Computed values

[SevenNet-l3i5 (machine-learned potential)] rhombohedral Sr3Zr2Nb2O12 (R-3m, #166): volume = 15 Å³/atom
[DFT-PBEsol] rhombohedral Cs4Au7Sn2 (R-3m, #166): volume = 31 Å³/atom; vs observed: volume = 30.41 Å³/atom (diffraction)
[DFT-PBEsol] monoclinic SbTaO4 (Pc, #7): volume = 13 Å³/atom; vs observed: SbTaO4 (Pnna): volume = 13.37 Å³/atom (diffraction)
[DFT-PBEsol] CuPt-ordered In2AsSb: volume = 31 Å³/atom
[DFT-PBEsol] tetragonal V2Fe2BiAs (P-4m2, #115): volume = 15 Å³/atom
[DFT-PBEsol] orthorhombic HfZrPdPtSi2 (Pmc2_1, #26): volume = 16 Å³/atom
[DFT (LDA)] tetragonal SnF2 (P4_12_12, #92): volume = 16 Å³/atom; vs observed: SnF2 (P212121): volume = 18.11 Å³/atom (diffraction)
[DFT-PBEsol] orthorhombic Pt2SnSi (Pmn2_1, #31): volume = 17 Å³/atom
[PET-MAD-S 1.6 (machine-learned potential)] monoclinic W3Ge2Si4 (C2/m, #12): volume = 14 Å³/atom
[PET-OMAD-S+D3(BJ) (machine-learned potential)] CdI2-type MgI2 (P-3m1, #164): volume = 31 Å³/atom; vs observed: volume = 34.18 Å³/atom (150 K, diffraction)
[DFT (r2SCAN)] La2Zr2O7 (Fd-3m): volume = 14 Å³/atom; vs observed: volume = 14.35 Å³/atom (diffraction)
[PET-OMAD-S+D3(BJ) (machine-learned potential)] 6H-CdI2 (P3m1, #156): volume = 32 Å³/atom; vs observed: CdI2 (R-3m): volume = 35.47 Å³/atom (diffraction)
[DFT-PBE] orthorhombic GeSiO4 (Cmmm, #65): volume = 9 Å³/atom
[DFT-PBE] GaAlNP (P2221): volume = 16 Å³/atom
[DFT (r2SCAN)] orthorhombic RuIr2NiAl4 (Pmmm, #47): volume = 13 Å³/atom
[DFT-PBE] Cr (Im-3m) (remark: doubtful): volume = 12 Å³/atom; vs observed: volume = 11.99 Å³/atom (diffraction)
[SevenNet-0 (machine-learned potential)] monoclinic Mg2ZnCd3O6 (Cm, #8): volume = 14 Å³/atom
[SevenNet-0 (machine-learned potential)] orthorhombic YThNi4B4C2 (Cmmm, #65): volume = 11 Å³/atom
[rev-vdW-DF2] PbBr2 (R-3m): volume = 36 Å³/atom; vs observed: PbBr2 (Pnma): volume = 30.34 Å³/atom (diffraction)
[DFT (r2SCAN)] monoclinic HfCoNiSi2 (C2/m, #12): volume = 13 Å³/atom
[PET-OMat-S (machine-learned potential)] orthorhombic La2Zn6Sn2Ge (Amm2, #38): volume = 22 Å³/atom
[AM05] 3C-SiC (F-43m): volume = 10 Å³/atom; vs observed: volume = 10.35 Å³/atom (diffraction)
[DFT-PBEsol] rhombohedral LiInS2 (R3m, #160): volume = 20 Å³/atom; vs observed: LiInS2 (Pna21): volume = 22.43 Å³/atom (diffraction)
[PBE+D3(BJ)] W2S3Se (Cm): volume = 18 Å³/atom
[PBE+D3(BJ)] perovskite BaSnO3: volume = 15 Å³/atom; vs observed: volume = 13.87 Å³/atom (diffraction)
[PET-OMat-S (machine-learned potential)] rhombohedral CdSiAs2 (R3m, #160): volume = 26 Å³/atom
[r2SCAN+D4] monoclinic P2S3 (C2/m, #12): volume = 20 Å³/atom
[MACE-MPA-0 (machine-learned potential)] Sr3LaSi8 (C222): volume = 22 Å³/atom
[DFT-PBEsol] triclinic Zn4Sn4SbP7 (P1, #1): volume = 23 Å³/atom
[DFT-PBE] tetragonal YAlIn2 (P4/mmm, #123): volume = 23 Å³/atom
[SevenNet-l3i5 (machine-learned potential)] chalcopyrite CaGeN2: volume = 14 Å³/atom
[DFT-PBE] tetragonal TaMo5 (P4/mmm, #123): volume = 16 Å³/atom